PdSiW in No. 62, on the lattice of TiPdSi; MACE-MPA-0 (machine-learned potential); bulk modulus K 123 GPa
Co2FeS4 in No. 12; r²SCAN (remark: doubtful: it relaxed to a cell whose proportions differ from the given one's by over 8%); lowest ω_opt(Γ) (< 0 if imaginary) 129.1 cm^-1
ordered Y2Te0.75Se0.25 in No. 38; MACE-MPA-0 (machine-learned potential); lowest ω_opt(Γ) (< 0 if imaginary) -32.55 cm^-1
cubic double perovskite Ba2NbO6Y; r²SCAN (remark: doubtful); electron effective mass m* 0.71 m_0
O2Si in No. 180, +2.4% uniaxial strain along [0001]; Vashishta (force field); mean atomic volume 13.4 Å³/atom [lab value: unstrained O2Si (P6222): volume = 13.23 Å³/atom (diffraction)]
Co2Ni3Ru2 in No. 65; HSE06; density of electronic states g(E) within roughly 0.2 eV on either side of the Fermi level 0.309 states/eV per atom; DOS spin polarization near E_F -17.43 %; maximum local spin moment 2.201 μB
BiCsSSe in No. 160, -0.8% biaxial strain in the (0001) plane; PBEsol (remark: doubtful); hole effective mass m_h* harmonically averaged over directions 0.626 m_0
Te2Ti in No. 186; HSE06; density of electronic states g(E) within roughly 0.2 eV on either side of the Fermi level 0.286 states/eV per atom
Ag4Ba2Bi4CaSr in No. 12; PBEsol; density of electronic states g(E) within roughly 0.4 eV on either side of the Fermi level 0.104 states/eV per atom; modulus of rigidity (Hill average) 24.74 GPa; VRH Young's modulus 61.81 GPa; Poisson's ratio from the Hill-averaged bulk and shear moduli 0.249; longitudinal wave velocity of the polycrystalline aggregate 3.072 km s⁻¹; transverse wave speed c_T in a polycrystalline solid 1.776 km s⁻¹
HfSe3 in No. 63, -0.5% biaxial strain in the (010) plane; HSE06+D3; maximum first-shell Hf–neighbour separation r_max 2.842 Å; ε_⊥ (normal to the (010) plane) 0.128 %
half-Heusler BiHoNi; WC; net spin moment 1.28 μB per atom
ordered Hf2In0.5Ga0.5 in No. 65; r²SCAN; density of electronic states g(E) within roughly 0.2 eV on either side of the Fermi level 0.360 states/eV per atom
Co7Ge4Pd in No. 164; PBEsol; mean atomic volume 11.5 Å³/atom
HgPbTe3Zn in No. 107, at 1 GPa; AM05; density of electronic states g(E) within roughly 0.2 eV on either side of the Fermi level 0.488 states/eV per atom
MnPb4Se2Te3 in No. 107; r²SCAN (remark: not the ground state); enthalpy of formation -0.54 eV atom⁻¹
Ba2Ca2PBiS in I4mm; vdW-DF (remark: doubtful: it includes the strain energy of another functional's geometry); enthalpy of formation -1.47 eV atom⁻¹
Zn5In2S8 in I-4m2; PBEsol; Θ_D (elastic) 305.8 K
CoGeHf in No. 62, +1.5% uniaxial strain along [010], other dimensions held; PET-OMAD-S (machine-learned potential); energy difference ΔE with respect to the unstrained lattice 2.321 meV per atom; uniaxial normal stress (compression negative) 3.338 GPa
RhCd3Cu4 in I4/mmm; r²SCAN; lowest ω_opt(Γ) (< 0 if imaginary) 71.13 cm^-1
Ca2Cu2In3 in No. 12, on the lattice of Ca2Mg3Cu2; r²SCAN; mean distance to the closest neighbouring atom 2.825 Å; mean distance between the In site and its first-shell neighbors 3.118 Å
anatase (O2Ti); BLYP; hole effective mass m_h* harmonically averaged over directions 1.523 m_0 [lab value: hole mass = 0.8 m_e (anatase)]
Au6GeIn in No. 69; LDA; calculated band-gap energy 0.00 eV
AgAl2AuO4 in No. 5; MGGAC; hole effective mass m_h* harmonically averaged over directions 2.165 m_0
ordered MgSe0.8Te0.2 in No. 160; r²SCAN; hole effective mass m_h* harmonically averaged over directions 0.532 m_0
HgMg2SeTe4Zn2 in No. 8, +2% biaxial strain in the (010) plane, other dimensions held; PET-OMAD-S (machine-learned potential); energy difference ΔE with respect to the unstrained lattice 7.117 meV per atom; mean biaxial stress (tension positive) 1.815 GPa
Pt2Se5TeZr in No. 8; HSE06 (remark: doubtful: it relaxed to a cell whose proportions differ from the given one's by over 8%); enthalpy of formation -0.76 eV atom⁻¹
AgAuBr6Rb8 in No. 71, on the lattice of Cs8AgAuBr6; HSE06; calculated band-gap energy 2.61 eV
NiTa2Cl12 in P-1; rVV10 (remark: without LO-TO splitting); highest Γ-point phonon frequency 393 cm^-1
Ba3Pb2Si2 in No. 71; PET-OMat-S (machine-learned potential); mean atomic volume 35.8 Å³/atom
Pd8Sn3 in C2/m; r2SCAN+D3(BJ)-ATM; calculated band-gap energy 0.00 eV
CaO6RuSr2 in No. 87, -2.4% biaxial strain in the (001) plane; LDA; net spin moment 0.17 μB per atom
CaH6IrNa in No. 129, +0.8% biaxial strain in the (001) plane; PBEsol; calculated band-gap energy 3.30 eV